Calculated properties

Ni(BF4)F in P-1, (100) slab; r2SCAN+U+rVV10; E_surf: 0.38 J/m2
TaGa2 intermetallic in Cmcm; r²SCAN; net magnetic moment μ: 0.00 Bohr magnetons per atom
FeCoSb (iron cobalt antimonide) in I4/m; r²SCAN; compression modulus: 63 GPa
Mn5Fe2Co12 intermetallic in R3; r²SCAN; density: 8.25 g/cc; cohesive energy per atom: 4.45 eV per atom; total DOS at the Fermi energy: 0.465 per eV per atom
Pt4AlTe4Br3 in P-3m1; r2SCAN+rVV10; E_f: -0.58 eV per atom
AlTaO4 (aluminum tantalum oxide) in P2/c; HSE; net magnetic moment μ: 0.00 Bohr magnetons per atom
PbMgCl6 (lead magnesium chloride) in P-31c; r²SCAN; V/N: 27.6 A^3/atom
Sb3(AsN2)(N3)8 in P-1; r2SCAN+rVV10; E_f: 0.60 eV per atom
Li4TaNb3O12 (lithium tantalum niobium oxide) in R3; r²SCAN; E_f: -2.83 eV per atom
YRu2Sb (yttrium ruthenium antimonide) in Fm-3m; HSE; computed energy gap: 0.18 eV
CrC in Fm-3m; r²SCAN; E_f: 0.10 eV per atom
Re2B3 (rhenium boride) in P-3m1; GGA-PBEsol; net magnetic moment μ: 0.00 Bohr magnetons per atom
HfZrFe4Si2 in P4/mmm, (201) surface, no spin; r²SCAN (remark: may be polar); E_surf: 3.03 J/m2
gudmundite (FeSbS); rev-vdW-DF2; V/N: 16.5 A^3/atom; vs measured: volume = 16.63 Å³/atom (diffraction)
Si2As2H7 in P-1; r²SCAN; density: 1.99 g/cc; energy above the lowest-energy combination of other phases: 69 meV atom⁻¹; cohesive energy per atom: 2.83 eV per atom
Zr9N11 (zirconium nitride) in P2/m, compare: mixture; RPBE against the same mixture relaxed again; RPBE energy relative to the mixture of competing phases: 72 meV atom⁻¹